Simulation summary

With HISS, we obtain for ZrSc2Fe3Pt6 [No. 12] a volume of 15.7 Å³ per atom.
Calculations on YCuPdIn [F-43m] with DFT-LDA yield a density of states within about 0.2 eV of the Fermi level of 0.573 states/eV per atom and a mean Fermi velocity of 5.472 10⁵ m/s.
With DFT (PBEsol), we obtain for Sc6AlN7 [I4/mmm] a volume of 10.8 Å³ per atom.
Calculations on AlGa3O6 [Pc] with hybrid DFT (HSE06) yield an energy of mixing from Ga2O3 and Al2O3 in the Pbcn structure of 3.175 meV/atom.
With DFT (r2SCAN), we obtain for Sr3CaS3O [No. 38] a mean distance from S to its 6 nearest neighbours of 2.950 Å.
With hybrid DFT (HSE06), we obtain for Mg2La2Pd [I4/mmm] (+1.5% biaxial strain in the (001) plane) (remark: doubtful) a density of states within about 0.2 eV of the Fermi level of 0.631 states/eV per atom.
With DFT (PBEsol), we obtain for BSiAsN4 [No. 146] (remark: without LO-TO splitting) a highest zone-center phonon frequency of 1264 cm⁻¹.
Calculations on CaSrAu4 [C2/m] with hybrid DFT (HSE06) yield a theoretical band gap of 0.00 eV.
With PET-OMat-S+D3(BJ) (machine-learned potential), we obtain for HfZr2S6 [No. 12] a formation energy of -1.62 eV per atom.
Calculations on TiRhAl5 [No. 123] with HISS yield a bulk modulus of 130 GPa.
With DFT (r2SCAN), we obtain for TaNbRu4Rh2 [P4/mmm] a resistivity from phonons at 300 K (in the basal plane) of 13.38 μΩ cm, a resistivity from phonons at 300 K (along c) of 13.95 μΩ cm, an electron-phonon coupling constant λ of 0.627 and an electrons' mean free path at 300 K of 6.191 nm.
Calculations on Sr3CaBr8 [No. 139] (+3% uniaxial strain along [001]) with GW (G₀W₀@r²SCAN) yield a theoretical smallest direct gap of 6.156 eV.
With DFT (PBEsol), we obtain for Li5PS [No. 123] a bulk modulus of 43 GPa.
With WC, we obtain for Pd2PtAl3 [No. 123] a density of states within about 0.2 eV of the Fermi level of 0.323 states/eV per atom.
Calculations on HfZrTa2V4Ge4 [I4mm] with BLYP yield a theoretical band gap of 0.00 eV.
With optB88-vdW, we obtain for BaAuAs2 [No. 63] a formation energy of -0.69 eV per atom.
With DFT (PBEsol), we obtain for Mg2HgZnS4 [No. 156] (remark: without LO-TO splitting) a highest zone-center phonon frequency of 377 cm⁻¹.
Calculations on CsLiI2 [No. 129] (+3% uniaxial strain along [001]) with DFT (PBEsol) yield a lowest optical phonon at the zone centre (negative if imaginary) of 20.57 cm⁻¹, a mean electronic relative permittivity of 3.313, a long-wavelength refractive index (mean over directions) of 1.820 and a birefringence (extraordinary less ordinary index) of -0.056.
Calculations on wurtzite BeSe (-1.5% biaxial strain in the (11-20) plane) with DFT (r2SCAN) yield a volume of 16.9 Å³ per atom.
Calculations on wurtzite AlAs (at 3 GPa) with hybrid DFT (HSE06) yield a volume of 22.0 Å³ per atom. As measured, AlAs (F-43m) at ambient pressure has a volume of 22.67 Å³/atom (diffraction).
Calculations on LaGaSe2 [Pmn21] with HISS yield a theoretical smallest direct gap of 2.529 eV, a hole mass (harmonic mean over directions) of 0.354 m_e, a shear modulus (Hill average) of 38.54 GPa, a Young's modulus (Hill average) of 95.28 GPa, a Poisson's ratio (Hill average) of 0.236 and a longitudinal speed of sound in a polycrystal of 4.271 km/s.
Calculations on KS [No. 187] with DFT (PBEsol) (remark: doubtful: two programs disagree under PBEsol) yield a lattice thermal conductivity along the c axis at 300 K of 0.819 W/(m K).
With DFT (r2SCAN), we obtain for CdGaBiTe [No. 160] a density of states within about 0.2 eV of the Fermi level of 0.032 states/eV per atom.
Calculations on WAlO4 [No. 65] (-3% uniaxial strain along [001]) with hybrid DFT (HSE06) yield a lowest optical phonon at the zone centre (negative if imaginary) of 161.7 cm⁻¹.